{"compound": "NbO-type WN", "method": "SCAN", "volume [A^3/atom]": 11.4, "observed": "WN (P-6m2): volume = 10.23 Å³/atom (diffraction)"}
{"compound": "TaReS3Te", "space_group": "P3m1", "method": "optB86b-vdW", "volume [A^3/atom]": 20.5}
{"compound": "Mo1 Pt4 W1", "space_group": "P4/mmm", "system": "+0.8% uniaxial deformation along [001]", "method": "DFT (PBEsol)", "volume [A^3/atom]": 15.1}
{"compound": "As2 Cd1 Sn2", "space_group": "R-3m", "method": "r²SCAN+rVV10+SOC", "volume [A^3/atom]": 24.2}
{"compound": "Ag5 Al1", "space_group": "P4/mmm", "method": "EAM (force field)", "volume [A^3/atom]": 16.9}
{"compound": "Ba1 Pd1 Zn2", "space_group": "R-3m", "method": "DFT (r2SCAN)", "volume [A^3/atom]": 24.1}
{"compound": "CaAg2", "space_group": "Imma", "method": "MACE-MPA-0 (machine-learned potential)", "volume [A^3/atom]": 24.0, "observed": "volume = 23.05 Å³/atom (diffraction)"}
{"compound": "Al1 As3 Ga1 In1", "space_group": "P3m1", "system": "+1.5% uniaxial deformation along [0001]", "method": "PBEsol+D3(BJ)", "volume [A^3/atom]": 24.1}